Computed values

formula; symmetry; case; theory; remark; result; measured
intermetallic PtCu4; No. 71; neutral Vac_{Pt}, 35-atom supercell; r²SCAN; -; DOS within ~0.4 eV of EF 0.336 states/eV per atom; -
Ga19In4GeAs24; No. 156; -; GGA-PBEsol; doubtful; max. atomic spin moment ms 0.039 Bohr magnetons; -
Pt5TlSi (platinum thallium silicide); No. 123; (001) biaxial strain ε∥ = +2.25%, ordered-cell indexing; revTPSS; doubtful; DOS within ~0.4 eV of EF 0.456 states/eV per atom; -
WRuSi (tungsten ruthenium silicide); No. 157; -; BLYP; doubtful: the average over energy may be far from the value at the Fermi level itself, and can even change the other way; DOS within ~0.4 eV of EF 0.869 states/eV per atom; -
GaAlP2 (gallium aluminum phosphide); No. 156; (11-20) surface, 7.8 Å thick film; PBE+D3(BJ); doubtful: it includes the strain energy of another functional's geometry; γ_surf 0.98 J/m²; -
Ti2CrN3 (titanium chromium nitride); No. 71; -; PET-OMat-S (machine-learned potential); -; bulk modulus B0 241 GPa; -
LiGaGe (lithium gallium germanide); No. 186; (11-20) surface, 8.4 Å thick film; SCAN; doubtful; vacuum work function 3.80 eV; -
hexagonal lanthanum(III) oxide; No. 164; (0001) surface, 18.1 Å thick film; HSE06@PBE; -; ionization potential 6.57 eV; -
GeSnSi2O8; No. 47; -; LAK; doubtful: it includes the strain energy of another functional's geometry; mixing energy relative to GeSi3O8 and GeSn3O8 in the Pmmm structure 129.7 meV/atom; -
α-ZnP2; P43212; -; HSE06@PBE; -; calculated minimum direct band gap 2.291 eV; smallest direct gap = 2.46 eV (optical spectra)
intermetallic VFe; No. 221; (110) surface, 8.0 Å thick film; PET-OMat-S (machine-learned potential); -; γ_surf 2.39 J/m²; -
MnO; R-3m; -; LDA; -; "calculated widest gap in the density of states around EF 0.786 eV; calculated HOMO-LUMO gap 0.786 eV"; MnO (Fm-3m): band gap = 4.13 eV (powder, UV-vis spectroscopy)
HfSeTe; No. 156; -; PET-OMat-S (machine-learned potential); doubtful: it includes the strain energy of another functional's geometry; ΔHf -1.06 eV per atom; -
WMoSe4; Pmma; sheet, 2 layers; r2SCAN+D3(BJ); -; "mean nearest-neighbor separation 2.527 Å; height difference Δz between the highest and lowest atoms 9.866 Å; average interlayer spacing 6.540 Å"; -
Na2LiCo3O6 (sodium lithium cobalt oxide); No. 12; (100) surface, 18.9 Å thick film; LDA+U; doubtful: it includes the strain energy of another functional's geometry; γ_surf 1.30 J/m²; -
BiSb3Se3Te3; Cm; neutral Se vacancy (next to 6 Sb), 30-atom cell, from the pure elements; r2SCAN+D3(BJ); -; defect formation enthalpy ΔHf 2.00 eV; -
SnHfO4 (tin hafnium oxide); No. 65; (100) surface, 6.8 Å thick film; GGA-PBEsol; -; conduction band minimum below the vacuum level 5.97 eV; -
TiMoCN; P3m1; B substituting for C (site 2 of 2), 1 in 8; LDA; doubtful: it includes the strain energy of another functional's geometry; ΔE_sub 0.69 eV; -
Hf3Ge2 (hafnium germanide); No. 127; -; GGA-PBEsol; -; volume 18.4 Å^3/atom; -
Ga2AlAs3 (gallium aluminum arsenide); No. 115; neutral Al_{i}, 24-atom supercell; GGA-PBEsol; -; maximum host-atom displacement 1.833 Å; -
Zn2TeSe; No. 115; -; GGA-PBE; -; volume 26.5 Å^3/atom; -
B1 indium(III) nitride; -; (001) surface, 13.9 Å thick film; revPBE; doubtful; DOS within ~0.2 eV of EF 0.040 states/eV per atom; -
β-quartz germanium oxide; No. 180; -; LDA; -; ΔHf -1.85 eV per atom; GeO2 (phase not stated): formation enthalpy = -580 kJ/mol (298 K)
calcium diazenide; No. 139; -; PBE+D4; -; DOS within ~0.4 eV of EF 0.461 states/eV per atom; -